Computed values

Crystal & Symmetry & System & Theory & Remark & Result & experiment \\
\hline
Ti$_{2}$TaMo$_{2}$ & No. 166 & - & DFT-PBEsol & - & single-crystal elastic constant C33 298.0 GPa; single-crystal elastic constant C44 70.45 GPa; Drude plasma energy ħω_p averaged over directions 4.372 eV; Drude plasma frequency for light polarized in the basal plane 4.164 eV; Drude plasma energy ħω_p along the c axis 4.761 eV; directionally averaged resistivity–mean free path product 8.878 10⁻¹⁶ Ω m² & - \\
BaHgAsH & No. 129 & -0.5% biaxial strain in the (001) plane & DFT-r2SCAN & without LO-TO splitting & ω$_{max}$(Γ) 774 cm-1 & - \\
Ca$_{2}$Rh$_{3}$Pt$_{2}$B$_{4}$ & No. 69 & on the lattice of Ca2Rh3Co2B4 & r2SCAN+rVV10 & - & computed energy gap 0.00 eV & - \\
CdZn$_{3}$Te$_{4}$ & No. 115 & +1.6% biaxial strain in the (001) plane, other dimensions held & DFT-PBEsol & - & strain energy 4.692 meV/atom; half-trace of the in-plane stress tensor (compression negative) 1.543 GPa & - \\
wolframite-type InTaO$_{4}$ & - & - & DFT-PBEsol & - & computed energy gap 3.64 eV & - \\
Ba$_{2}$CaSe$_{3}$ & No. 164 & - & PET-OMat-S (machine-learned potential) & - & G$_{H}$ 22.82 GPa; Hill-averaged Young's modulus 57.24 GPa; single-crystal elastic constant C11 65.33 GPa; single-crystal elastic constant C12 22.50 GPa; single-crystal elastic constant C13 27.18 GPa; single-crystal elastic constant C33 64.91 GPa & - \\
MgNi2Al & Fm-3m & - & AM05 & - & average DOS within approximately ±0.2 eV of the Fermi level 0.584 states/eV per atom; average v$_{F}$ 5.644 10⁵ m/s & - \\
Rb$_{2}$MgCdF$_{6}$ & No. 225 & - & DFT-HSE06 & - & computed smallest valence-to-conduction band gap at the same k-point 7.139 eV & - \\
Ag2MnPbSe4 & I-42m & - & DFT (LDA) & - & magnetic moment 0.45 μB per atom & - \\
BaCuAuF6 & C2 & - & SevenNet-0 (machine-learned potential) & - & G$_{H}$ 14.08 GPa; Hill-averaged Young's modulus 37.06 GPa; Poisson's ratio (Voigt–Reuss–Hill average) 0.316; longitudinal acoustic velocity (polycrystalline average) 3.062 km/s; speed of sound (shear waves, polycrystal) 1.587 km/s; elastic Debye temperature θ$_{D}$ 206.1 K & - \\
Mg$_{6}$La$_{4}$CdAg & No. 42 & - & r2SCAN+SOC & - & E$_{f}$ -0.17 eV atom⁻¹ & - \\
In2Ga2BAs5 & I-4m2 & +1.5% uniaxial strain along [110] & DFT-PBEsol & - & V/N 22.8 A^3/atom & - \\
Ti$_{3}$Cu & No. 223 & - & EAM (force field) & - & lowest zone-center optical phonon frequency (negative if imaginary) 67.91 cm-1 & - \\
trigonal HfTaS3Se & P3m1, #156 & constrained to the VHfS3Se lattice & rVV10 & - & average DOS within approximately ±0.2 eV of the Fermi level 0.426 states/eV per atom & - \\
IrRhCdAl & No. 216 & - & DFT-PBEsol & - & bulk modulus B$_{0}$ 205 GPa & - \\
Al$_{2}$BiSbO$_{8}$ & No. 65 & - & DFT (LDA) & - & E$_{f}$ -2.22 eV atom⁻¹ & - \\
MnFe$_{2}$Co$_{3}$Si$_{6}$ & No. 12 & - & DFT-r2SCAN & doubtful & magnetic moment 0.20 μB per atom & - \\
CrSiTe3 & R-3 & +0.8% uniaxial strain along [1-100] & r2SCAN+D3(BJ) & without LO-TO splitting & ω$_{max}$(Γ) 517 cm-1 & unstrained CrSiTe3 (R-3): highest zone-centre phonon 518.4 cm⁻¹ (single crystal, high-resolution Raman) \\
BeCdHg3S5 & R3m & - & DFT-r2SCAN & - & V/N 23.5 A^3/atom & - \\
In4Co & I4/mmm & - & SevenNet-l3i5 (machine-learned potential) & - & V/N 22.8 A^3/atom & - \\
CaRu2GeP & I4mm & - & PET-OMat-S (machine-learned potential) & - & bulk modulus B$_{0}$ 112 GPa & - \\
Zn$_{5}$S$_{4}$Te & No. 156 & -1% uniaxial strain along [1-100] & HSE12s & - & computed smallest valence-to-conduction band gap at the same k-point 1.071 eV; strain energy 0.594 meV/atom; uniaxial stress (tension positive) -0.875 GPa & - \\
Hg$_{5}$S$_{4}$Se & No. 8 & - & DFT-HSE06 & - & computed energy gap 0.20 eV & - \\
SnTiO$_{3}$ & No. 11 & - & optB88-vdW & doubtful & average electron effective mass 3.10 m₀ & - \\
Cd2Sn3O8 & C2/m & - & vdW-DF2 & - & computed smallest valence-to-conduction band gap at the same k-point 0.576 eV & - \\
SrCaNb$_{2}$N$_{2}$O$_{4}$ & No. 107 & - & DFT-r2SCAN & - & ρ$_{calc}$ 4.815 g/cm3; avg. NN distance r$_{NN}$ 2.024 Å; a-axis length 5.479 Å; c-axis lattice parameter 9.318 Å; average nearest-neighbor distance around Sr (CN = 8) 2.707 Å; average nearest-neighbor distance around Ca (CN = 8) 2.645 Å & - \\
Ba$_{3}$HfZr$_{2}$O$_{9}$ & No. 164 & - & MACE-MPA-0 (machine-learned potential) & - & V/N 15.2 A^3/atom & - \\
2H-ZnSe & - & +0.5% uniaxial strain along [11-20] & DFT-r2SCAN & - & lowest zone-center optical phonon frequency (negative if imaginary) 54.57 cm-1; orientationally averaged electronic relative permittivity ε$_{r}$,∞ 6.300; orientationally averaged refractive index in the long-wavelength limit 2.510 & unstrained ZnSe (F-43m): refractive index 2.4 (at 2500 nm); unstrained ZnSe (cubic, F-43m): electronic permittivity 5.9 \\
RbPF$_{6}$ & No. 12 & - & DFT-PBEsol & without LO-TO splitting & ω$_{max}$(Γ) 809 cm-1 & - \\
Cs$_{2}$MgPbS$_{4}$ & No. 121 & - & PBEsol+D3 & - & computed energy gap 1.35 eV & - \\
Cd$_{2}$HgZnS$_{4}$ & No. 156 & - & DFT-PBEsol & without LO-TO splitting & ω$_{max}$(Γ) 322 cm-1 & - \\
YRhCuSi$_{2}$ & No. 119 & on the lattice of YAuCuSi2 & DFT-PBEsol & - & average DOS within approximately ±0.2 eV of the Fermi level 0.629 states/eV per atom; Drude plasma energy ħω_p averaged over directions 4.681 eV; Drude plasma frequency for light polarized in the basal plane 4.090 eV; Drude plasma energy ħω_p along the c axis 5.682 eV; directionally averaged resistivity–mean free path product 11.03 10⁻¹⁶ Ω m²; in-plane ρ$_{0}$ × λ (⊥ c) 13.74 10⁻¹⁶ Ω m² & - \\